First-principles data

DFT (PBE) gives a (001) film of YNi (about 11 Å thick) a work function of 3.11 eV.
r2SCAN+rVV10 gives Pt3NiSi4 (P2_1/m) (remark: doubtful: it includes the strain energy of another functional's geometry) a formation energy of -0.63 eV/atom.
r2SCAN meta-GGA predicts that a film, in (001) orientation, of molybdenum (Mo) (thickness ~8 Å, Au replacing the outermost Mo atoms) has a work function of 5.04 eV.
r2SCAN meta-GGA predicts that the (11-20) facet of 3R-LaCuO2 (5.8 Å thick film) has a mean distance to the nearest neighbour of 1.921 Å, a distance between the film's outermost nuclei of 3.639 Å and a shortest distance between two atoms of 1.787 Å.
DFT (PBE) gives LaBiFe2O6 (R3) a largest spin moment on one atom of 3.696 μB.
PET-OMat-S (machine-learned potential) predicts that the (11-20) surface of Ge2STe (R3m) (10.0 Å film) has a surface energy of 0.25 J/m2.
DFT (PBE) predicts that the (100) facet of Nb2CN (Imm2) (9.0 Å thick film) has a work function of 3.97 eV.
r2SCAN meta-GGA predicts that a neutral vacant Cl site in rock-salt thallium chloride (32-site supercell) (remark: doubtful) has a theoretical widest gap near the Fermi level of 1.965 eV. When undoped TlCl (Pm-3m) is measured, the band gap is 3.2 eV (single crystal, luminescence excitation spectra).
DFT-LDA gives a two-dimensional (2D) nanosheet of Mo2S2SeTe (Cm) (1-layer) (remark: doubtful: it includes the strain energy of another functional's geometry) a formation energy of -0.73 eV/atom.
DFT (PBE) predicts that the (10-10) facet of TiTaC2 (R-3m) (5.4 Å thick film) has a density of states within about 0.2 eV of the Fermi level of 0.626 states/eV per atom.
PET-OMat-S (machine-learned potential) gives Fe4MnCo2Pt (P4/mmm) a volume of 12.2 Å³/atom.
DFT-LDA gives the (100) facet of ZrMoIr2Si2 (Pmn2_1) (7.6 Å thick film) a work function of 4.81 eV.
HSE03 predicts that a sheet of GaNbS2Se2 (Pm) (1 layer) (remark: doubtful) has an electron affinity of 5.27 eV.
DFT (PBEsol) gives the (110) surface of MnFeNi2 (Pmmm) (4.0 Å film) (remark: not the ground state) a work function of 4.70 eV.
r2SCAN+D3(BJ)-ATM predicts that a sheet of Sb4S3Te3 (Cm) (1 layer) (remark: doubtful) has an ionization energy of 5.94 eV.
PET-OMat-S (machine-learned potential) gives Au incorporated on the Zn sublattice (site 1 of 2) in CdZn2In2O6 (R3m) (1/8 substitution) a substitution energy of 4.12 eV.
DFT (PBEsol) predicts that the (100) facet of ordered Sn0.5Ge0.5O2 (P-42_1m) (6.9 Å thick film) has an ionization energy of 8.03 eV.
PET-OMat-S (machine-learned potential) gives Ni incorporated on the Cd sublattice in LiPt6Cd (P4/mmm) (1/4 substitution) a substitution energy of 0.49 eV.
DFT (PBE) gives SnSi2Ge (Cm) an energy of mixing from SnSi3 and SnGe3 in the R3m structure of 17.29 meV/atom.
r2SCAN+rVV10 predicts that the (010) surface of AgGaSSe (Cc) (12.3 Å film) has an electron affinity of 4.27 eV.
PBE0 predicts that ordered Si0.875Ge0.125 (P-43m) has a theoretical band gap of 1.67 eV.
AM05 gives Mn incorporated on the Al sublattice in A15 Mo3Al (doped with 25% manganese) a density of states within about 0.4 eV of the Fermi level of 0.646 states/eV per atom, a spin polarisation near the Fermi level of 15.09 %, a net spin moment of the cell of 2.84 μB and a largest spin moment on one atom of 2.386 μB.
DFT (PBEsol) gives IrO2 (P42/mnm) a density of states within about 0.4 eV of the Fermi level of 0.464 states/eV per atom.
rSCAN predicts that Ru2Pt (R32) has a density of states within about 0.4 eV of the Fermi level of 1.126 states/eV per atom.